When monoclinic Rb2GeS3 (C2/m, monoclinic) is calculated with rev-vdW-DF2, the density ρ is 3.11 g/cm3 and the energy relative to competing phases is -44 meV atom⁻¹.
When tetragonal Li2CdGeTe4 (I-4, tetragonal) is calculated with r²SCAN+rVV10, the calculated energy band gap is 1.30 eV.
We ran r²SCAN+rVV10 on orthorhombic Ga2Se2S (Imm2, orthorhombic) and found that its density ρ is 4.62 g/cm3, its energy relative to competing phases is 7 meV atom⁻¹ and its cohesive energy E_c is 3.64 eV atom⁻¹.
When tetragonal LaPt2Cd2 (I4/mmm, tetragonal) is calculated with PBEsol, the lowest optical phonon frequency at Γ is 65 cm⁻¹, the highest Γ-point phonon frequency without LO–TO splitting is 162 cm⁻¹ and the in-phase vibration frequency of La and its periodic replicas is 78 cm⁻¹.
When orthorhombic NaBaGe2 (Pnma, orthorhombic) is calculated with r²SCAN+rVV10, the magnetization M is 0.00 μ_B/atom.
Experiment gives Bi2MoO6 (Pca21) a volume of 13.64 Å³/atom (diffraction). We ran r²SCAN+rVV10 on orthorhombic Bi2MoO6 (Fmm2, orthorhombic) and found that its volume per atom is 13.7 Å3/atom.
We ran r2SCAN on hexagonal SrPd2Tl3 (P6/mmm, hexagonal) and found that its volume per atom is 24.6 Å3/atom.
We ran PBEsol on tetragonal Pt3Ga5As (I-4m2, tetragonal) (wavelength: 633, thickness: 10) and found that its C* value in CIELAB colour space is 9, its planar-surface α_s is 31 %, its daylight transmission through a film of thickness 10 nm is 30 % and its spectral bandwidth of optical hyperbolicity is 0.00 eV.
Experiment gives AgTaO3 (perovskite type) a density of 9.244 g/cm³ (X-ray cell volume). When AgTaO3 (P-1) is calculated with r2SCAN, the density ρ is 7.82 g/cm3 and the cohesive energy E_c is 6.05 eV atom⁻¹.
We ran r²SCAN+rVV10 on trigonal Ti8In4BN3 (P-3m1, trigonal) and found that its magnetization M is 0.00 μ_B/atom.
In the lab, MgS (rock-salt, Fm-3m) shows an electronic permittivity of 5.11. When wurtzite MgS is calculated with r2SCAN, the high-frequency relative permittivity is 3.76, the lowest optical phonon frequency at Γ is 92 cm⁻¹ and the highest Γ-point phonon frequency including LO–TO splitting is 435 cm⁻¹.
When cubic CdO2 is calculated with r2SCAN, the K_0 is 127 GPa.
We ran r2SCAN on tetragonal Sr5Tl3 (I4/mcm, tetragonal) and found that its volume per atom is 39.4 Å3/atom.
We ran r²SCAN+rVV10 on orthorhombic Sr2Au3Zn (Pmm2, orthorhombic) and found that its calculated energy band gap is 0.00 eV.
When trigonal BaAlGeH (P3m1, trigonal) is calculated with r²SCAN+rVV10, the magnetization M is 0.00 μ_B/atom.
When tetragonal UOBr4 (I4/m, tetragonal) is calculated with HSE06, the calculated direct gap E_g^dir is 2.33 eV.